Calculated properties

| Compound | Space group | System | Functional | Remark | Top optical phonon [cm⁻¹] | observed |
|---|---|---|---|---|---|---|
| monoclinic CsI₂ | C2/m | +6.75% shear deformation between [010] and [100] | r²SCAN | without LO-TO splitting | 155 | - |
| orthorhombic Mn₂S₄Sn | Cmmm | +2.25% shear deformation between [010] and [100] | MACE-MPA-0 (machine-learned potential) | without LO-TO splitting | 282 | - |
| cubic AlNbO₆Sr₂ | Fm-3m | uniaxial [110] strain of +1.6% | r²SCAN | without LO-TO splitting | 840 | - |
| ScCu4In | F-43m | - | PBEsol | without LO-TO splitting | 315 | - |
| tetragonal BeSe | P4₂/mnm | uniaxial [001] strain of +1% | PET-MAD-S 1.6 (machine-learned potential) | without LO-TO splitting | 561 | BeSe (F-43m): highest zone-centre phonon 501 cm⁻¹ (film, Raman scattering) |
| rhombohedral ordered AlAs₀.₄P₀.₆ | R3m | +1.5% biaxial strain parallel to (0001), zero out-of-plane strain | PBEsol | without LO-TO splitting | 441 | - |
| hexagonal AgCd₃La₂ | P-6m2 | pressurized to 1.5 GPa | HSE06 | without LO-TO splitting | 138 | - |
| tetragonal BeHg₃Te₄ | P-4m2 | - | N12 | without LO-TO splitting | 415 | - |
| triclinic B₂BaSiTe₆ | P1 | - | r²SCAN | without LO-TO splitting | 553 | - |
| rhombohedral AlC₂O₆Rb | R-3 | - | r²SCAN | without LO-TO splitting | 1451 | - |
| monoclinic Cu₄Ga₂NiPt₅ | C2/m | pressurized to 8 GPa | r²SCAN | without LO-TO splitting | 258 | - |
| rhombohedral BeCd₃SeTe₃ | R3m | - | HSE06 | without LO-TO splitting | 517 | - |